1. Ag12NiIn3 (P4/mmm, tetragonal): r²SCAN volume 17.7 Å³/atom
2. Ta2Se (P4/nmm, tetragonal), -2% equibiaxial strain in (001): BEEF-vdW volume 19.4 Å³/atom; vs experiment: unstrained Ta2Se (P4/nmm): volume = 18.67 Å³/atom (diffraction)
3. HgB2GeO6 (R-3, rhombohedral): r²SCAN volume 10.1 Å³/atom
4. NpO2F2 (R-3m): r2SCAN+D3(BJ) volume 15.5 Å³/atom
5. C14H4S12 (P-1): HSE06+D3 volume 16.2 Å³/atom; vs experiment: volume = 15.67 Å³/atom (292 K, diffraction)
6. Au8Ag (I4/mmm, tetragonal), uniaxial strain ∥ [110]: +0.5%: PBEsol volume 17.1 Å³/atom
7. ZrTiS4 (I-4): PBEsol volume 26.2 Å³/atom
8. NdRh6Ge4 (P-6m2), at 8 GPa: PBEsol volume 14.8 Å³/atom
9. Ca3HfSnO7 (I4mm, tetragonal): MACE-MPA-0 (machine-learned potential) volume 14.0 Å³/atom
10. HfZrCuAgSn4 (Pmm2): MACE-MPA-0 (machine-learned potential) volume 20.9 Å³/atom
11. Ti2CSb (P63/mmc, hexagonal): PET-OMat-S (machine-learned potential) volume 15.1 Å³/atom
12. NiCuAg (Imma, orthorhombic), pressure: 4.5 GPa: MACE-MPA-0 (machine-learned potential) volume 13.2 Å³/atom